Task: estimate the DFT-PBEsol result for orthorhombic HfNbTi$_2$O$_8$ (hafnium niobium titanium oxide) (space group Cmm2, #35) (at 2.5 GPa).
Answer: volume per atom 11.1 A^3/atom

Task: estimate the DFT-PBEsol result for trigonal Mg4 O8 Si1 Ti1 (space group P3m1, #156).
Answer: volume per atom 10.9 A^3/atom

Q: What does DFT-PBE give for trigonal Ge1 Hf2 Sn1 (space group P3m1, #156)?
A: The volume per atom is 24.0 A^3/atom.

Task: estimate the MACE-MPA-0 (machine-learned potential) result for trigonal C2 Si1 Zr1 (space group P3m1, #156).
Answer: volume per atom 13.6 A^3/atom

When GaAs (F-43m) is measured, the volume is 22.59 Å³/atom (diffraction).
Task: estimate the PBE+D4 result for ZB GaAs.
Answer: volume per atom 22.7 A^3/atom

Measurements on unstrained GaP (F-43m) find a volume of 20.24 Å³/atom (diffraction).
Task: estimate the PET-OMat-S (machine-learned potential) result for 2H-GaP (under biaxial strain of +1% in the (0001) plane).
Answer: volume per atom 21.3 A^3/atom

Q: What does DFT-PBEsol give for tetragonal AuBiZr$_2$O$_6$ (gold bismuth zirconium oxide) (space group P4/mmm, #123)?
A: The volume per atom is 13.6 A^3/atom.

Q: What does MACE-MPA-0 (machine-learned potential) give for trigonal Al2 C3 N3 Nb8 (space group P-3m1, #164)?
A: The volume per atom is 12.9 A^3/atom.